Al4CMn4 (I4/mmm, #139); DFT-PBE; formation energy -0.16 eV per atom
MgVSiO4 (Pnma); DFT-r2SCAN; crystallographic density Dx 3.75 g/cm3; formation energy ΔEcp relative to the most competing phases 11 meV per atom; cohesive energy Ec 6.04 eV per atom
Al2AsP (I-42d, #122); r2SCANh; formation energy -0.71 eV per atom
1T-LiS2Ti (P-3m1, #164), spin-unpolarized; DFT-r2SCAN; formation energy -1.63 eV per atom
L10 NiZn (P4/mmm, #123); DFT-PBE; atomic volume 12.1 Å3/atom [observed: volume 12.19 Å³/atom (diffraction)]
rutile F2Pd; DFT-HSE06; atomic volume 14.2 Å3/atom [observed: volume 13.64 Å³/atom (diffraction)]
SmSbTe (P4/nmm); DFT-PBEsol; formation energy -1.20 eV per atom
Li2PtF6 (P42/mnm); r2SCAN+rVV10; net spin moment 0.00 μB per atom